When ZnMnNCl (P3m1, No. 156) is calculated with r²SCAN+rVV10, the ionisation energy of a free-standing layer is 3.11 eV, the vacuum level difference across the freestanding monolayer is 0.11 eV, the calculated ΔE$_g$ (free-standing 1L − bulk) is 0.00 eV, the isolated-layer net areal moment density m/A is 0.1 μB per nm² and the exfoliation energy is 14.9 meV/Å^2. When Sr$_2$MnReO$_6$ (C2/m, No. 12) is calculated with r2SCAN, the volumetric mass density is 6.73 g/cc, the energy relative to competing phases is 49 meV/atom, the energy of cohesion is 5.59 eV/atom and the total density of states (TDOS) at E$_F$ is 0.20 per eV per atom. We ran r2SCAN on low-temperature tetragonal MgTi$_2$O$_4$ and found that its volumetric mass density is 4.01 g/cc and its energy of cohesion is 6.30 eV/atom. Experiment gives MgTi2O4 (spinel, Fd-3m) a density of 4.05 g/cm³ (pycnometry). When Ag$_2$VO$_4$ (Cmcm, No. 63) is calculated with r2SCAN, the volumetric mass density is 5.76 g/cc, the energy relative to competing phases is 43 meV/atom, the energy of cohesion is 4.45 eV/atom and the total density of states (TDOS) at E$_F$ is 0.26 per eV per atom. When Na3OCl (Pm-3m) is calculated with HSE06, the mean atomic volume is 18.0 Å3/atom. In experiments on Na3OCl (Pm-3m), the volume is 18.18 Å³/atom (diffraction). When RbScS$_2$ (R-3m, No. 166) is calculated with PBE, the volumetric mass density is 3.28 g/cc, the energy relative to competing phases is -94 meV/atom and the energy of cohesion is 4.48 eV/atom. When K$_4$PbO$_3$ (P2$_1$, No. 4) is calculated with PBEsol, the ΔE$_f$ is -1.22 eV/atom. When Ti4Co3Cu (Im-3m) is calculated with r2SCAN, the highest magnetic moment on any atom is 1.50 Bohr magnetons, the magnetization is 0.18 T, the abs(P(E$_F$)) is 50 % and the energetic preference for ferromagnetism over the lowest-lying alternative ordering is 81.6 meV per magnetic atom. We ran r²SCAN+rVV10 on VCl$_3$ (P6$_3$/mcm, No. 193) and found that its mean atomic volume is 23.6 Å3/atom. Experiment gives VCl3 (R-3) a volume of 22.62 Å³/atom (diffraction). When CsFeTiO$_4$ (R32, No. 155) is calculated with r²SCAN+U, the volumetric mass density is 3.41 g/cc and the energy relative to competing phases is 40 meV/atom. When K$_4$FeTe$_3$O$_{12}$ (R-3m, No. 166) (transition: Néel) is calculated with r²SCAN linear response, the mean-field T_N from linear-response exchange constants is 134 K, the Curie-Weiss temperature from linear response is -350 K, the energy width of the spin-wave dispersion from a linear-response (LR) calculation is 24 meV and the spin-wave velocity v$_{sw}$ from linear-response theory is 9.2 km/s. We ran r2SCAN on Mg2VO3 (Cm) (remark: the magnetic order is undecided) and found that its magnetic moment per atom is 0.17 μ_B/atom. When EuZnSn (Imm2, No. 44) is calculated with r²SCAN+rVV10, the volumetric mass density is 7.57 g/cc, the energy relative to competing phases is 50 meV/atom, the energy of cohesion is 3.12 eV/atom and the total density of states (TDOS) at E$_F$ is 0.49 per eV per atom. When CaBe$_2$N$_2$ (I4/mcm, No. 140) is calculated with r2SCAN, the mean atomic volume is 10.6 Å3/atom. When RbIBr$_2$ (Pnma, No. 62) is calculated with r²SCAN+rVV10, the volumetric mass density is 4.28 g/cc, the energy relative to competing phases is -54 meV/atom and the energy of cohesion is 2.40 eV/atom. As measured, it has a density of 3.84 g/cm³ (orthorhombic). When Cs2Si2S5 (R3) is calculated with r²SCAN+rVV10, the ΔE$_f$ is -1.16 eV/atom. We ran r²SCAN+U on SmMoO$_3$ (R3c, No. 161) (remark: 4f moments left out) and found that its highest magnetic moment on any atom is 1.68 Bohr magnetons, its magnetization is 0.00 T and its energetic preference for ferromagnetism over the lowest-lying alternative ordering is -60 meV per magnetic atom. When CeCo2As2 (I4/mmm) is calculated with r2SCAN, the calculated band gap E$_g$ is 0.00 eV. When FeCoB (Fmmm, No. 69) is calculated with PBE, the volumetric mass density is 7.86 g/cc, the energy relative to competing phases is 13 meV/atom, the energy of cohesion is 5.68 eV/atom and the total density of states (TDOS) at E$_F$ is 0.72 per eV per atom. We ran r²SCAN+U on TlCuTiF7 (P-1) and found that its mean atomic volume is 14.0 Å3/atom. We ran PBE on Ni$_3$Rh$_4$Cu (P-4m2, No. 115) and found that its volumetric mass density is 10.67 g/cc, its energy relative to competing phases is 36 meV/atom, its energy of cohesion is 5.05 eV/atom and its total density of states (TDOS) at E$_F$ is 1.66 per eV per atom. When K$_5$As$_4$ (C2/m, No. 12) is calculated with r²SCAN+rVV10, the volumetric mass density is 2.91 g/cc, the energy relative to competing phases is -13 meV/atom, the energy of cohesion is 2.46 eV/atom and the total density of states (TDOS) at E$_F$ is 0.20 per eV per atom. When Mn$_2$Be$_3$Ge (P6$_3$/mmc, No. 194) is calculated with r2SCAN, the bulk elastic modulus is 107 GPa. When TlGdMg$_2$O$_5$ (Cmcm, No. 63) is calculated with r2SCAN, the mean atomic volume is 12.0 Å3/atom. We ran HSE06 on Cs$_2$NaScH$_6$ (Fm-3m, No. 225) and found that its calculated smallest direct band-gap energy E$_g$,dir is 4.22 eV. We ran r²SCAN+U on Cr2OF5 (C2) (remark: the magnetic order is undecided) and found that its highest magnetic moment on any atom is 2.12 Bohr magnetons, its magnetization is 0.65 T and its energetic preference for ferromagnetism over the lowest-lying alternative ordering is -3 meV per magnetic atom. We ran HSE06 on Li3NiMn2F12 (I41md) and found that its mean atomic volume is 10.9 Å3/atom. When AgHgSBr (P2/m, No. 10) is calculated with r2SCAN, the magnetic moment per atom is 0.00 μ_B/atom. We ran PBE on double perovskite Tl$_2$NiMnO$_6$ and found that its magnetic moment per atom is 0.00 μ_B/atom. When Tl3PS3 (R3m) is calculated with r²SCAN+rVV10, the ΔE$_f$ is -0.42 eV/atom. When Ba2FeOsO6 (Fm-3m) is calculated with r²SCAN+U, the volumetric mass density is 7.86 g/cc. When NaTlCl$_2$ (R-3m, No. 166) is calculated with r2SCAN, the volumetric mass density is 4.55 g/cc, the energy relative to competing phases is 21 meV/atom and the energy of cohesion is 3.06 eV/atom.